Simulation summary

1. Sr4SbTe2Cl (space group I4/mmm): DFT (PBEsol) (remark: without LO-TO splitting) maximum zone-center phonon frequency (no LO-TO splitting) 140 1/cm
2. Ga2CuIr2FeTi2 (space group P-4m2, No. 115): MACE-MPA-0 (machine-learned potential) (remark: without LO-TO splitting) maximum zone-center phonon frequency (no LO-TO splitting) 262 1/cm
3. Ge3S4Se2 (space group P3m1, No. 156): HSE06+D3(BJ) (remark: without LO-TO splitting) maximum zone-center phonon frequency (no LO-TO splitting) 417 1/cm
4. AlBN2 (space group P3m1, No. 156), -1% biaxial strain in the (0001) plane: r2SCAN meta-GGA (remark: without LO-TO splitting) maximum zone-center phonon frequency (no LO-TO splitting) 1025 1/cm
5. AgSc2F8 (space group C2/m, No. 12): PET-MAD-S 1.6 (machine-learned potential) (remark: without LO-TO splitting) maximum zone-center phonon frequency (no LO-TO splitting) 541 1/cm
6. indium niobate (InNbO4) (space group C2/m, No. 12): r2SCAN meta-GGA (remark: without LO-TO splitting) maximum zone-center phonon frequency (no LO-TO splitting) 896 1/cm; vs expt.: InNbO4 (P2/c): highest zone-centre phonon = 817 cm⁻¹ (powder, Raman spectroscopy)
7. CaYIrRh3 (space group R3m), +1.2% shear strain between [0001] and [1-100]: r2SCAN meta-GGA (remark: without LO-TO splitting) maximum zone-center phonon frequency (no LO-TO splitting) 255 1/cm
8. Ga2ZnMgBa (space group I-4m2, No. 119), +2% uniaxial strain along [110], other dimensions held: DFT (PBEsol) (remark: without LO-TO splitting) maximum zone-center phonon frequency (no LO-TO splitting) 229 1/cm
9. scheelite-type scandium vanadate: r2SCAN meta-GGA (remark: without LO-TO splitting) maximum zone-center phonon frequency (no LO-TO splitting) 839 1/cm; vs expt.: highest zone-centre phonon = 826.1 cm⁻¹ (powder, Raman)
10. ZrNbSb (space group I4/mmm): HSE06 hybrid DFT (remark: without LO-TO splitting) maximum zone-center phonon frequency (no LO-TO splitting) 250 1/cm
11. Mn2SiMoC4 (space group P3m1, No. 156): PET-OMat-S (machine-learned potential) (remark: without LO-TO splitting) maximum zone-center phonon frequency (no LO-TO splitting) 781 1/cm
12. Ga5IrLa (space group P4/mmm, No. 123), on the lattice of LaCoGa5: r2SCAN meta-GGA (remark: without LO-TO splitting) maximum zone-center phonon frequency (no LO-TO splitting) 244 1/cm
13. Bi3GaIn2 (space group Cm, No. 8): PET-OMAD-S (machine-learned potential) (remark: without LO-TO splitting) maximum zone-center phonon frequency (no LO-TO splitting) 116 1/cm
14. CaNaBN2 (space group I-4m2, No. 119): PET-OMAD-S (machine-learned potential) (remark: without LO-TO splitting) maximum zone-center phonon frequency (no LO-TO splitting) 1648 1/cm
15. B1 lead sulfide, +1% biaxial strain in the (111) plane: DFT-LDA (remark: without LO-TO splitting) maximum zone-center phonon frequency (no LO-TO splitting) 82 1/cm; vs expt.: unstrained PbS (Fm-3m): highest zone-centre phonon = 65.04 cm⁻¹ (300 K, zone-centre TO phonon)
16. Mo4CaBaO8 (space group Amm2, No. 38), +2.4% uniaxial strain along [001]: PET-OMat-S (machine-learned potential) (remark: doubtful: it relaxed to a cell whose proportions differ from the given one's by over 8%; without LO-TO splitting) maximum zone-center phonon frequency (no LO-TO splitting) 582 1/cm
17. strontium hexafluorogermanate (SrGeF6) (space group R-3m, No. 166): LDA+U (remark: without LO-TO splitting) maximum zone-center phonon frequency (no LO-TO splitting) 624 1/cm
18. MoTi2Nb2Ta (space group Cmmm, No. 65): MACE-MPA-0 (machine-learned potential) (remark: without LO-TO splitting) maximum zone-center phonon frequency (no LO-TO splitting) 177 1/cm
19. CdPbSSe (space group P63mc, No. 186): HSE06 hybrid DFT (remark: without LO-TO splitting) maximum zone-center phonon frequency (no LO-TO splitting) 280 1/cm
20. Y2C3N6 (space group C2/m, No. 12), -1.5% biaxial strain in the (001) plane: HSE06 hybrid DFT (remark: without LO-TO splitting) maximum zone-center phonon frequency (no LO-TO splitting) 2138 1/cm
21. LuBaB2O6 (space group R-3, No. 148): DFT (PBEsol) (remark: without LO-TO splitting) maximum zone-center phonon frequency (no LO-TO splitting) 1236 1/cm
22. AuCs2Cl (space group R3m, No. 160): DFT (PBEsol) (remark: without LO-TO splitting) maximum zone-center phonon frequency (no LO-TO splitting) 113 1/cm
23. AlMoW4 (space group P4/mmm, No. 123): PET-MAD-S 1.6 (machine-learned potential) (remark: without LO-TO splitting) maximum zone-center phonon frequency (no LO-TO splitting) 317 1/cm
24. h-boron nitride, +1.5% shear strain between [0001] and [1-100]: GFN1-xTB (tight binding) (remark: doubtful: the differences between the cells may be largely numerical noise or rounding; without LO-TO splitting) maximum zone-center phonon frequency (no LO-TO splitting) 1255 1/cm; vs expt.: unstrained BN (hexagonal, AA' stacking, P63/mmc): highest zone-centre phonon = 1367 cm⁻¹ (infrared spectroscopy)
25. AlPt2Ti (space group Fm-3m, No. 225), on the lattice of TiCu2Al: DFT (PBEsol) (remark: without LO-TO splitting) maximum zone-center phonon frequency (no LO-TO splitting) 345 1/cm
26. PtHfO4 (space group I41md, No. 109): HSE06 hybrid DFT (remark: without LO-TO splitting) maximum zone-center phonon frequency (no LO-TO splitting) 799 1/cm
27. Bi2SrO4 (space group C2/m, No. 12), on the lattice of CaBi2O4: r2SCAN meta-GGA (remark: without LO-TO splitting) maximum zone-center phonon frequency (no LO-TO splitting) 509 1/cm
28. Al2InP2N (space group Imm2, No. 44): PET-OMat-S+D3(BJ) (machine-learned potential) (remark: without LO-TO splitting) maximum zone-center phonon frequency (no LO-TO splitting) 716 1/cm
29. CdMgS2 (space group P4/mmm, No. 123): HSEsol (remark: without LO-TO splitting) maximum zone-center phonon frequency (no LO-TO splitting) 283 1/cm
30. In3BN4 (space group P-43m): HISS (remark: without LO-TO splitting) maximum zone-center phonon frequency (no LO-TO splitting) 728 1/cm
31. CuHg2AlSe4 (space group I-4): r2SCAN meta-GGA (remark: without LO-TO splitting) maximum zone-center phonon frequency (no LO-TO splitting) 351 1/cm
32. Pt4Mo (space group I4/m, No. 87): r2SCAN meta-GGA (remark: without LO-TO splitting) maximum zone-center phonon frequency (no LO-TO splitting) 171 1/cm